DFT results

| crystal | space group | method | remark | Pugh's ratio B/G | longitudinal wave velocity [km s⁻¹] | shear wave velocity [km s⁻¹] | Debye-averaged speed of sound [km s⁻¹] | Debye temperature θ_D [K] | lower limit of lattice thermal conductivity [W m-1 K-1] | experiment |
|---|---|---|---|---|---|---|---|---|---|---|
| La6Rh3Au | P21/m, no. 11 | r2SCAN | metallic, and in good metals electrons carry most of the heat | 3.56 | 2.91 | 1.32 | 1.48 | 143 | 0.32 | - |
| LiUO2(PO4)·4H2O | P4/n, no. 85 | r2SCAN+rVV10 | - | 2.15 | 4.06 | 2.18 | 2.43 | 335 | 1.0 | - |
| Ta2Ni3Al | P63/mmc, no. 194 | r2SCAN | metallic, and in good metals electrons carry most of the heat | 2.08 | 5.42 | 2.93 | 3.27 | 412 | 1.1 | - |
| manganese borohydride (Mn(BH4)2) | I41/acd, no. 142 | r2SCAN | - | 2.33 | 5.46 | 2.85 | 3.19 | 473 | 1.5 | - |
| Ba3Rh2In4 | C2/m, no. 12 | r2SCAN | metallic, and in good metals electrons carry most of the heat | 2.81 | 2.88 | 1.42 | 1.59 | 153 | 0.33 | - |
| NaB15 | I212121, no. 24 | r2SCAN | - | 1.01 | 13.6 | 8.90 | 9.76 | 1478 | 4.5 | - |
| CaLa4Ag5 | P4/mmm | r2SCAN | metallic, and in good metals electrons carry most of the heat | 2.64 | 3.29 | 1.65 | 1.85 | 183 | 0.40 | - |
| K2FeP2O7 | P-421m | r2SCAN+U | - | 2.04 | 5.48 | 2.98 | 3.32 | 400 | 1.0 | - |
| Zr4RhPd | Cmmm, no. 65 | r2SCAN | metallic, and in good metals electrons carry most of the heat | 2.61 | 5.03 | 2.53 | 2.84 | 313 | 0.77 | - |
| ErSeI | Pmmn, no. 59 | r2SCAN+rVV10 | - | 1.34 | 2.70 | 1.65 | 1.82 | 167 | 0.32 | - |
| C16H20NiO10 | P-1, no. 2 | r2SCAN+rVV10 | - | 2.32 | 4.67 | 2.44 | 2.73 | 401 | 1.3 | - |
| ZnMnF4 | Pnc2, no. 30 | r2SCAN+U | - | 3.26 | 5.45 | 2.54 | 2.86 | 371 | 1.1 | - |
| hollandite-type KCr4O8 | - | r2SCAN+U | metallic, and in good metals electrons carry most of the heat | 2.91 | 7.17 | 3.48 | 3.91 | 527 | 1.6 | - |
| Nb2V5Mo5 | C2/m, no. 12 | r2SCAN | metallic, and in good metals electrons carry most of the heat | 3.39 | 5.90 | 2.71 | 3.06 | 369 | 1.0 | - |
| Tl6TeO6 | R-3, no. 148 | r2SCAN | - | 3.03 | 2.24 | 1.07 | 1.21 | 134 | 0.34 | - |
| Ti4GaAlC2 | P-6m2, no. 187 | r2SCAN | metallic, and in good metals electrons carry most of the heat | 1.22 | 8.12 | 5.08 | 5.59 | 695 | 1.8 | - |
| Ba4RhO6 | R-3c, no. 167 | r2SCAN | - | 2.16 | 4.61 | 2.47 | 2.76 | 317 | 0.79 | - |
| YSc2AlC | P4/mmm, no. 123 | r2SCAN | metallic, and in good metals electrons carry most of the heat | 1.20 | 7.50 | 4.71 | 5.19 | 569 | 1.3 | - |
| Mg6Pt | Cmcm, no. 63 | r2SCAN | metallic, and in good metals electrons carry most of the heat | 1.83 | 4.95 | 2.78 | 3.10 | 337 | 0.78 | - |
| BaFe2Se3 | Pmc21, no. 26 | r2SCAN+rVV10 | - | 2.00 | 3.51 | 1.93 | 2.15 | 219 | 0.48 | BaFe2Se3 (Pnma): Debye temperature = 183 K (polycrystal, calorimetric, T^3 term of a T^3 + T^5 fit to low-temperature heat capacity) |
| NiRh4 | R-3m | r2SCAN | metallic, and in good metals electrons carry most of the heat | 1.79 | 6.23 | 3.52 | 3.92 | 493 | 1.3 | - |
| SbTe | P-3m1, no. 164 | r2SCAN+rVV10 | metallic, and in good metals electrons carry most of the heat | 1.55 | 3.11 | 1.83 | 2.03 | 190 | 0.37 | - |
| ZnCoO3 | C2/c, no. 15 | r2SCAN+U | - | 3.08 | 6.64 | 3.16 | 3.55 | 491 | 1.6 | - |
| MgNi7As2 | I4/mmm, no. 139 | r2SCAN | metallic, and in good metals electrons carry most of the heat | 2.73 | 5.58 | 2.77 | 3.11 | 397 | 1.1 | - |